Computed values

Q: What does DFT-PBEsol give for TaMo3C4 [Pm-3m]?
A: The mean atomic volume is 10.4 Å³ per atom.

Task: estimate the r2SCAN+rVV10 result for VPt₂Se₆ [#12].
Answer: mean atomic volume 21.0 Å³ per atom

Q: What does PET-OMat-S (machine-learned potential) give for Sn3Ge2C [P3m1]?
A: The mean atomic volume is 23.9 Å³ per atom.

Task: estimate the MACE-MPA-0 (machine-learned potential) result for V6OsGe [Pm-3].
Answer: mean atomic volume 13.4 Å³ per atom

Task: estimate the CHGNet 0.3.0 (machine-learned potential) result for CoCu [#187] (ε_[112̄0] = -1%, uniaxial).
Answer: mean atomic volume 11.4 Å³ per atom

Task: estimate the PW91 result for TiSiO4 [F-43m].
Answer: mean atomic volume 21.0 Å³ per atom

Task: estimate the SevenNet-l3i5 (machine-learned potential) result for Ba₂SnZrO₆ [#123].
Answer: mean atomic volume 15.0 Å³ per atom

Task: estimate the SevenNet-l3i5 (machine-learned potential) result for HFeO₂ [#62].
Answer: mean atomic volume 8.9 Å³ per atom
Measurements on HFeO2 (Cmc21) find a volume of 9.31 Å³/atom (diffraction).

Q: What does DFT (LDA) give for Ba2ZnBiSb [Ima2] (+2.4% biaxial strain in the (100) plane)?
A: The mean atomic volume is 35.4 Å³ per atom.

Q: What does rev-vdW-DF2 give for h-boron nitride [#194] (relaxed from P63/mmc)?
A: The mean atomic volume is 8.9 Å³ per atom.
Experiment gives BN (P63/mmc) a volume of 9.04 Å³/atom (diffraction).

Task: estimate the DFT-PBE result for Hf3Zr2C2N3 [R3m] (+0.8% biaxial strain in the (0001) plane).
Answer: mean atomic volume 12.4 Å³ per atom

Task: estimate the PET-OMAD-S (machine-learned potential) result for In₄AsP₃ [#8] (Cm ordering, 46% unlike pairs).
Answer: mean atomic volume 26.1 Å³ per atom

Task: estimate the PET-OMAD-S (machine-learned potential) result for Cu₃Cd₃P₄ [#215].
Answer: mean atomic volume 18.2 Å³ per atom

Q: What does MACE-MPA-0 (machine-learned potential) give for Cd2SnSiN4 [Pc]?
A: The mean atomic volume is 14.1 Å³ per atom.

Q: What does DFT-PBEsol give for hcp Zn [P63/mmc]?
A: The mean atomic volume is 14.2 Å³ per atom.
In the lab, it shows a volume of 15.21 Å³/atom (diffraction).

Task: estimate the PET-OMAD-S (machine-learned potential) result for MgPb₃S₂Se₂ [#8].
Answer: mean atomic volume 25.0 Å³ per atom

Q: What does DFT-PBEsol give for Ag₂Mg₂CO [#160]?
A: The mean atomic volume is 14.8 Å³ per atom.

Q: What does rSCAN give for RbCdSb [#129] (biaxially strained by +1.2% in the (001) plane)?
A: The mean atomic volume is 35.2 Å³ per atom.

Q: What does DFT (LDA) give for CrMn2Si [Fm-3m]?
A: The mean atomic volume is 10.4 Å³ per atom.

Q: What does DFT-PBEsol give for TaNbAl₆ [#123] (biaxially strained by +1% in the (001) plane)?
A: The mean atomic volume is 15.9 Å³ per atom.

Task: estimate the DFT (LDA) result for Sn₃CdMgSe₅ [#8].
Answer: mean atomic volume 24.1 Å³ per atom

Task: estimate the DFT-PBEsol result for Hf₂WMo₃N₆ [#156].
Answer: mean atomic volume 10.4 Å³ per atom

Task: estimate the DFT-PBE result for dolomite-type SrB2SnO6 [R-3].
Answer: mean atomic volume 12.3 Å³ per atom
When it is measured, the volume is 11.82 Å³/atom (diffraction).

Task: estimate the DFT-PBEsol result for Li₃Ag₃PAs [#156] (at 5 GPa).
Answer: mean atomic volume 15.2 Å³ per atom

Q: What does DFT-PBE give for In₅PAs₂Sb₂ [#44] (biaxially strained by -1.5% in the (001) plane)?
A: The mean atomic volume is 31.1 Å³ per atom.

Q: What does DFT-PBE give for rock-salt CrN [Fm-3m] (remark: not the ground state; doubtful)?
A: The mean atomic volume is 9.0 Å³ per atom.
Experimentally, it has a volume of 8.92 Å³/atom (diffraction).

Q: What does DFT-PBEsol give for hcp copper?
A: The mean atomic volume is 11.4 Å³ per atom.
As measured, Cu (Fm-3m) has a volume of 11.81 Å³/atom (diffraction).

Task: estimate the DFT-PBE result for VMoN₂ [#166] (remark: doubtful).
Answer: mean atomic volume 9.4 Å³ per atom

Task: estimate the DFT-PBE result for MgZrBi₂ [#166].
Answer: mean atomic volume 28.8 Å³ per atom

Task: estimate the optB88-vdW result for PdHg₂Zn [#25] (biaxially strained by -3% in the (001) plane).
Answer: mean atomic volume 19.1 Å³ per atom

Task: estimate the DFT (LDA) result for hafnium ditelluride [#164].
Answer: mean atomic volume 27.4 Å³ per atom

Q: What does rSCAN give for CsCl-type AgLi [#221]?
A: The mean atomic volume is 15.6 Å³ per atom.
Measurements on it find a volume of 15.90 Å³/atom (diffraction).